Simulation summary

r2SCAN+D4 gives BiCdTe [R-3m] a volume of 34.3 Å^3/atom.
r2SCAN+rVV10 predicts that CsCl-type ScRu has a volume of 16.1 Å^3/atom. When ScRu (Pm-3m) is measured, the volume is 16.43 Å³/atom (diffraction).
r²SCAN gives LaB3C3 clathrate a volume of 8.5 Å^3/atom.
r2SCAN+rVV10 predicts that CaB2O4 [Pbcn] has a volume of 10.8 Å^3/atom. Experimentally, it has a volume of 10.98 Å³/atom (diffraction).
r²SCAN gives Ba4Pd3P5 [R3] a volume of 23.7 Å^3/atom.
r²SCAN predicts that PtHg [P4/mmm] has a volume of 17.6 Å^3/atom. Experimentally, PtHg (P4/mmm) has a volume of 16.88 Å³/atom (diffraction).
r²SCAN predicts that FrLaO2 [P63/mmc] has a volume of 21.9 Å^3/atom.
r²SCAN predicts that TiAlSi [Cmcm] has a volume of 14.9 Å^3/atom.
r²SCAN gives NaNbWO6 [R3] a volume of 12.8 Å^3/atom.
vdW-DF-cx predicts that Ge2TeI2 [P-3m1] has a volume of 31.4 Å^3/atom.
r²SCAN predicts that La3Os4Ge16 [I4/mmm] has a volume of 20.2 Å^3/atom.
r²SCAN predicts that Ta3Ir3ZnSb2 [Imm2] has a volume of 19.2 Å^3/atom.